First-principles data

crystal, space group, system, method, remark, result, measured
AgAu2Pt3, Amm2, -, PET-OMAD-S (machine-learned potential), -, VRH shear modulus G 50.95 GPa; E_VRH 141.6 GPa, -
(100)-oriented alpha-PbO2-type GeO2 surface, -, thickness t = 8.8 Å, rSCAN, -, ionization energy 8.84 eV, -
BiNaTeSe, P3m1, "Co at the Na position (5-fold site), sublattice concentration 1/8", DFT-HSE06, -, total spin moment ms of the cell 2 μB; maximum local spin moment 2.409 μB, -
PbSi5C6, Pm, "neutral Si vacancy (site 3 of 5), 24-atom supercell, referenced to the pure elements", DFT-r2SCAN, "doubtful: the cell, or its vacuum, may be too small for this result", energy of formation 6.32 eV, -
(100)-oriented ZrSiTe surface, P4/nmm, thickness t = 3.7 Å, DFT-PBEsol, -, average nearest-neighbor distance ⟨dNN⟩ 2.663 Å; vertical distance between the film's topmost and bottommost nuclei 3.472 Å; minimum interatomic distance 2.325 Å, -
2H-PbI2, P-3m1, "neutral I vacancy, biaxially strained by -3% in the (0001) plane, cell of 27 atoms", rev-vdW-DF2, -, mean radial displacement of the defect's first coordination shell (positive outward) -0.214 Å; largest displacement of a host atom 0.273 Å, -
Ti3O5, Cmcm, "(001) surface, 9.9 Å film", DFT-PBEsol, -, total magnetic moment per atom 0.00 μB/atom, -
Ti2CaBaO6, Amm2, "Cs at the Ba position, sublattice concentration 1/4", DFT-PBEsol, "doubtful: the moment doesn't fit the electron count, so bands are partly filled on this k-mesh", calculated largest gap near EF 2.193 eV; calculated occupied-unoccupied gap 0.000 eV, -
Ni, Fm-3m, "(111) surface, 10.2 Å film", DFT-PBE, -, average nearest-neighbor distance ⟨dNN⟩ 2.470 Å; vertical distance between the film's topmost and bottommost nuclei 8.066 Å; minimum interatomic distance 2.466 Å, -
MoAlB MAB phase, Cmcm, "W substituting for Mo, 25% W", r2SCAN+D3(BJ), -, D(E) averaged from about 0.4 eV below to about 0.4 eV above EF 0.198 states/eV per atom, -
(11-20)-oriented rosiaite-type CaSb2O6 surface, -, thickness t = 10.5 Å, PBE+D4, -, EA 5.40 eV, -
PdCo, Pmmm, -, DFT-PBEsol, -, total magnetic moment per atom 1.05 μB/atom, "PdCo (alloy, Fm-3m): saturation moment per atom = 1.165 μB (magnetic induction)"
Sb2SeTe2, R3m, "atomically thin sheet, number of layers: 1", DFT-r2SCAN, -, calculated band gap 0.99 eV, "bulk Sb2SeTe2 (alloy, R-3m): band gap = 0.42 eV (98 K, FTIR)"
Sc4AlN5, I4/mmm, "(110) surface, 6.7 Å film", DFT (LDA), -, ionization energy 3.69 eV, -
In3PAs2, P3m1, -, PBE0, -, calculated largest gap near EF 1.097 eV; calculated occupied-unoccupied gap 1.097 eV, "In3PAs2 (alloy, F-43m): band gap = 0.7 eV (0 K, transmission edge and photoluminescence)"
ZnPdTi2, P4mm, "In at the Zn position, sublattice concentration 1/8", DFT-PBE, -, ΔE_sub 0.29 eV, -
BN, P-6m2, "atomically thin sheet, 3 layers thick", r2SCAN+rVV10, -, cleavage energy Ecl 0.41 J m-2, -
La2Ni2In, P4/mbm, -, DFT-PBEsol, -, lattice parameter a 7.508 Å; unit-cell parameter c 3.825 Å, "a = 7.645, c = 3.891 Å (tetragonal Mo2FeB2 type, single crystal, powder XRD)"
TaTiC2, R-3m, -, DFT-PBEsol, -, lattice parameter a 3.098 Å; unit-cell parameter c 15.12 Å; density ρ 10.02 g/cm³; average nearest-neighbor distance ⟨dNN⟩ 2.182 Å; minimum interatomic distance 2.175 Å, -
Fe2Mn, Fmmm, -, MEAM (force field), without LO-TO splitting, maximum zone-center phonon frequency (no LO-TO splitting) 247 cm⁻¹, -
(110)-oriented In2Si2O7 surface, C2/m, thickness t = 15.7 Å, HSE06@PBE, -, ionization energy 8.65 eV, -
(10-10)-oriented wurtzite ZnSe surface, -, thickness t = 3.5 Å, DFT-PBE, -, EA 3.53 eV, ZnSe (F-43m): electron affinity = 4.09 eV (300 K)
Al6As3Sb2P, Cm, -, MACE-MPA-0+D3(BJ) (machine-learned potential), -, E_form -0.32 eV per atom, -
TiPtSiGe, Pmn21, -, DFT-PBE, -, volume 16.1 Å³/atom, -
Al2In2Se3Te3, -, "neutral Te-on-Se antisite defect (next to 1 Al and 2 In) in a sheet, 20-atom supercell, referenced to the pure elements", SevenNet-l3i5 (machine-learned potential), -, energy of formation 0.64 eV, -
WNbS3Se, C2/m, "atomically thin sheet, number of layers: 1", vdW-DF-C09, -, D(E) averaged from about 0.2 eV below to about 0.2 eV above EF 0.569 states/eV per atom, -
wurtzite AlP, P63mc, "(11-20) surface, 7.8 Å film", PBE0@PBE, -, calculated band gap 3.32 eV, bulk AlP (F-43m): band gap = 2.43 eV
Zn3BeS4, P3m1, "P at the S position (site 2 of 4), sublattice concentration 1/16", PET-MAD-S 1.6 (machine-learned potential), -, ΔE_sub 2.59 eV, -
(100)-oriented SnGeO4 surface, Cmmm, thickness t = 16.3 Å, RPBE, doubtful: it includes the strain energy of another functional's geometry, surface energy σ 0.79 J m-2, -
(001)-oriented rock-salt ZrC surface, -, thickness t = 11.7 Å, DFT-PBEsol, -, surface energy σ 1.82 J m-2, ZrC (Fm-3m): mean surface energy = 0.9 J/m²
NbLiS3, R3c, -, DFT (LDA), -, electron effective mass m* 0.58 m_0, -
PdTeSe, P3m1, "I at the Se position, sublattice concentration 1/9", DFT-PBEsol, -, ΔE_sub 0.39 eV, -